DFT results

- Ta5Ga2Sn in Fmmm, No. 69: r2SCAN, harmonic minimum optical phonon frequency at q = 0 (r2SCAN, imaginary given as negative) -23 1/cm, ω_max(Γ) (r2SCAN, no LO-TO splitting) 282 1/cm, lowest phonon frequency at cell-doubling wave vectors from r2SCAN (negative values denote imaginary modes) -15 1/cm, softest unstable phonon frequency calculated with the r2SCAN functional (negative, or 0 if there is none) -23 1/cm, highest r2SCAN phonon frequency 282 1/cm
- Ti2Al4C5 in R-3m, No. 166: r2SCAN, harmonic minimum optical phonon frequency at q = 0 (r2SCAN, imaginary given as negative) 124 1/cm, ω_max(Γ) (r2SCAN, no LO-TO splitting) 818 1/cm, lowest phonon frequency at cell-doubling wave vectors from r2SCAN (negative values denote imaginary modes) 66 1/cm, softest unstable phonon frequency calculated with the r2SCAN functional (negative, or 0 if there is none) 0 1/cm, highest r2SCAN phonon frequency 881 1/cm, phonon DOS centroid (r2SCAN) 455 1/cm
- cubic spinel ZnIn2O4: r2SCAN, harmonic minimum optical phonon frequency at q = 0 (r2SCAN, imaginary given as negative) 80 1/cm, ω_max(Γ) (r2SCAN, no LO-TO splitting) 596 1/cm, lowest phonon frequency at cell-doubling wave vectors from r2SCAN (negative values denote imaginary modes) 72 1/cm, softest unstable phonon frequency calculated with the r2SCAN functional (negative, or 0 if there is none) 0 1/cm, highest r2SCAN phonon frequency 596 1/cm, phonon DOS centroid (r2SCAN) 320 1/cm
- Ti3SnN2 in P63/mmc: r2SCAN, harmonic minimum optical phonon frequency at q = 0 (r2SCAN, imaginary given as negative) 63 1/cm, ω_max(Γ) (r2SCAN, no LO-TO splitting) 517 1/cm, lowest phonon frequency at cell-doubling wave vectors from r2SCAN (negative values denote imaginary modes) 36 1/cm, softest unstable phonon frequency calculated with the r2SCAN functional (negative, or 0 if there is none) 0 1/cm, highest r2SCAN phonon frequency 548 1/cm, phonon DOS centroid (r2SCAN) 309 1/cm
- LaTh3N4 in Cmmm, No. 65, element: Th: r2SCAN, harmonic minimum optical phonon frequency at q = 0 (r2SCAN, imaginary given as negative) 84 1/cm, ω_max(Γ) (r2SCAN, no LO-TO splitting) 405 1/cm, lowest phonon frequency at cell-doubling wave vectors from r2SCAN (negative values denote imaginary modes) 64 1/cm, softest unstable phonon frequency calculated with the r2SCAN functional (negative, or 0 if there is none) 0 1/cm, highest r2SCAN phonon frequency 427 1/cm, phonon DOS centroid (r2SCAN) 215 1/cm
- Cu4Zn3Ga2 in R-3m, No. 166: r2SCAN, harmonic minimum optical phonon frequency at q = 0 (r2SCAN, imaginary given as negative) 61 1/cm, ω_max(Γ) (r2SCAN, no LO-TO splitting) 237 1/cm, lowest phonon frequency at cell-doubling wave vectors from r2SCAN (negative values denote imaginary modes) 32 1/cm, softest unstable phonon frequency calculated with the r2SCAN functional (negative, or 0 if there is none) 0 1/cm, highest r2SCAN phonon frequency 251 1/cm, phonon DOS centroid (r2SCAN) 147 1/cm
- Mg2Nb2O7 in C2/m, No. 12: r2SCAN, harmonic minimum optical phonon frequency at q = 0 (r2SCAN, imaginary given as negative) 6 1/cm, ω_max(Γ) (r2SCAN, no LO-TO splitting) 923 1/cm, lowest phonon frequency at cell-doubling wave vectors from r2SCAN (negative values denote imaginary modes) -48 1/cm, softest unstable phonon frequency calculated with the r2SCAN functional (negative, or 0 if there is none) -48 1/cm, highest r2SCAN phonon frequency 1010 1/cm
- SiS2-type BeCl2: r2SCAN+rVV10, harmonic minimum optical phonon frequency at q = 0 (r2SCAN, imaginary given as negative) 79 1/cm, ω_max(Γ) (r2SCAN, no LO-TO splitting) 694 1/cm, lowest phonon frequency at cell-doubling wave vectors from r2SCAN (negative values denote imaginary modes) 38 1/cm, softest unstable phonon frequency calculated with the r2SCAN functional (negative, or 0 if there is none) 0 1/cm, highest r2SCAN phonon frequency 709 1/cm, phonon DOS centroid (r2SCAN) 294 1/cm
- Ti3CdC2 MAX phase, element: Cd, at: M: r2SCAN, harmonic minimum optical phonon frequency at q = 0 (r2SCAN, imaginary given as negative) 48 1/cm, ω_max(Γ) (r2SCAN, no LO-TO splitting) 655 1/cm, lowest phonon frequency at cell-doubling wave vectors from r2SCAN (negative values denote imaginary modes) 28 1/cm, softest unstable phonon frequency calculated with the r2SCAN functional (negative, or 0 if there is none) 0 1/cm, highest r2SCAN phonon frequency 697 1/cm, phonon DOS centroid (r2SCAN) 357 1/cm
- BaWN3 in C2/m, No. 12: r2SCAN, harmonic minimum optical phonon frequency at q = 0 (r2SCAN, imaginary given as negative) 22 1/cm, ω_max(Γ) (r2SCAN, no LO-TO splitting) 1300 1/cm, lowest phonon frequency at cell-doubling wave vectors from r2SCAN (negative values denote imaginary modes) 24 1/cm, softest unstable phonon frequency calculated with the r2SCAN functional (negative, or 0 if there is none) -30 1/cm, highest r2SCAN phonon frequency 1303 1/cm
- LaTiN2 in Pmmn, No. 59: r2SCAN, harmonic minimum optical phonon frequency at q = 0 (r2SCAN, imaginary given as negative) 93 1/cm, ω_max(Γ) (r2SCAN, no LO-TO splitting) 622 1/cm, lowest phonon frequency at cell-doubling wave vectors from r2SCAN (negative values denote imaginary modes) 55 1/cm, softest unstable phonon frequency calculated with the r2SCAN functional (negative, or 0 if there is none) 0 1/cm, highest r2SCAN phonon frequency 677 1/cm, phonon DOS centroid (r2SCAN) 314 1/cm
- langasite-type Sr3Ga3TaSi2O14: r2SCAN, harmonic minimum optical phonon frequency at q = 0 (r2SCAN, imaginary given as negative) 63 1/cm, ω_max(Γ) (r2SCAN, no LO-TO splitting) 1000 1/cm, lowest phonon frequency at cell-doubling wave vectors from r2SCAN (negative values denote imaginary modes) 55 1/cm, softest unstable phonon frequency calculated with the r2SCAN functional (negative, or 0 if there is none) 0 1/cm, highest r2SCAN phonon frequency 1037 1/cm, phonon DOS centroid (r2SCAN) 396 1/cm
- BaTi4O9 in P4/n, No. 85: r2SCAN, harmonic minimum optical phonon frequency at q = 0 (r2SCAN, imaginary given as negative) 68 1/cm, ω_max(Γ) (r2SCAN, no LO-TO splitting) 1011 1/cm, lowest phonon frequency at cell-doubling wave vectors from r2SCAN (negative values denote imaginary modes) -27 1/cm, softest unstable phonon frequency calculated with the r2SCAN functional (negative, or 0 if there is none) -27 1/cm, highest r2SCAN phonon frequency 1048 1/cm [experiment: BaTi4O9 (Pmmn): highest zone-centre phonon = 847 cm⁻¹ (polycrystal, 295 K, Raman)]
- Y5AuTe4 in I4/m, No. 87, element: Au: r2SCAN+rVV10, harmonic minimum optical phonon frequency at q = 0 (r2SCAN, imaginary given as negative) 61 1/cm, ω_max(Γ) (r2SCAN, no LO-TO splitting) 174 1/cm, lowest phonon frequency at cell-doubling wave vectors from r2SCAN (negative values denote imaginary modes) 38 1/cm, softest unstable phonon frequency calculated with the r2SCAN functional (negative, or 0 if there is none) 0 1/cm, highest r2SCAN phonon frequency 176 1/cm, phonon DOS centroid (r2SCAN) 117 1/cm
- wolframite-type InVO4: r2SCAN+rVV10, harmonic minimum optical phonon frequency at q = 0 (r2SCAN, imaginary given as negative) 88 1/cm, ω_max(Γ) (r2SCAN, no LO-TO splitting) 834 1/cm, lowest phonon frequency at cell-doubling wave vectors from r2SCAN (negative values denote imaginary modes) -28 1/cm, softest unstable phonon frequency calculated with the r2SCAN functional (negative, or 0 if there is none) -28 1/cm, highest r2SCAN phonon frequency 883 1/cm [experiment: InVO4 (Cmcm): highest zone-centre phonon = 918 cm⁻¹ (Raman)]
- Ca2NbO4 in Pbam, No. 55: harmonic phonons (r2SCAN, with PBEsol+U's Born charges) minimum optical phonon frequency at q = 0 (r2SCAN, imaginary given as negative) 105 1/cm, ω_max(Γ) (r2SCAN, no LO-TO splitting) 695 1/cm, lowest phonon frequency at cell-doubling wave vectors from r2SCAN (negative values denote imaginary modes) -71 1/cm, softest unstable phonon frequency calculated with the r2SCAN functional (negative, or 0 if there is none) -71 1/cm, highest r2SCAN phonon frequency 699 1/cm